With PBEsol, we obtain for AuZrBr6 (No. 2) a density of electronic states g(E) within roughly 0.2 eV on either side of the Fermi level of 0.567 states/eV per atom. Calculations on GaAl2As3 (C2221) with SCAN (remark: doubtful: it includes the strain energy of another functional's geometry) yield a formation energy of -0.52 eV atom⁻¹. Calculations on AlCuPt2 (No. 123) with optPBE-vdW yield a density of electronic states g(E) within roughly 0.2 eV on either side of the Fermi level of 0.199 states/eV per atom and an average band velocity magnitude at EF of 5.940 10⁵ m/s. With PBEsol, we obtain for LiFeSn2O6 (R3) (remark: not the ground state) a bulk modulus B of 136 GPa. Calculations on Mo3Nb2 (No. 139) with r2SCAN (remark: without LO-TO splitting) yield a highest-frequency Γ mode without LO–TO splitting of 259 cm⁻¹. With rev-vdW-DF2, we obtain for LiIn3Mn4Sn4 (I4mm) a density of electronic states g(E) within roughly 0.4 eV on either side of the Fermi level of 0.648 states/eV per atom, a spin polarization near the Fermi level of -31.34 % and a largest single-site spin moment (m_max) of 3.311 μ_B. With PBEsol+D4, we obtain for wurtzite GaP (P63mc) (at 1.5 GPa) (remark: without LO-TO splitting) a highest-frequency Γ mode without LO–TO splitting of 385 cm⁻¹. Experimentally, GaP (zincblende, F-43m) at ambient pressure has a highest zone-centre phonon of 365 cm⁻¹ (quoted experimental phonon frequency). Calculations on purple gold (Al2Au) with MN12-SX yield a density of electronic states g(E) within roughly 0.2 eV on either side of the Fermi level of 0.272 states/eV per atom and an average band velocity magnitude at EF of 12.13 10⁵ m/s. With PBEsol, we obtain for MgLa2TiO6 (C2/m) (+2.4% uniaxial strain along [001], other dimensions held) (remark: without LO-TO splitting) a highest-frequency Γ mode without LO–TO splitting of 689 cm⁻¹. Measurements on unstrained MgLa2TiO6 (P21/c) find a highest zone-centre phonon of 722.2 cm⁻¹ (powder, Raman). Calculations on WSrMg2O6 (No. 12) with LDA yield an average volume per atom of 13.0 A^3/atom. Calculations on ScZrZn4Ga2 (P-6m2) with PBEsol yield a formation energy of -0.26 eV atom⁻¹. Calculations on T′-phase CuLa2O4 (+1% biaxial strain in the (001) plane) with PET-OMAD-S (machine-learned potential) yield an average volume per atom of 14.4 A^3/atom. Experiment gives unstrained CuLa2O4 (Cmce) a volume of 13.58 Å³/atom (diffraction). With rSCAN, we obtain for HfZr3N (Pm-3m) a density of electronic states g(E) within roughly 0.2 eV on either side of the Fermi level of 0.832 states/eV per atom. With HSE06, we obtain for ZrBaO3 (No. 74) an average volume per atom of 14.7 A^3/atom. Experiment gives ZrBaO3 (Pm-3m) a volume of 14.73 Å³/atom (diffraction). Calculations on Zr2Si2TeSe (P4mm) (+2% biaxial strain in the (110) plane) with PBEsol yield a lowest ω_opt(Γ) (< 0 if imaginary) of 85.68 cm⁻¹. Calculations on CsScSeTe (R3m) with PET-MAD-S 1.6 (machine-learned potential) yield a formation energy of -1.65 eV atom⁻¹.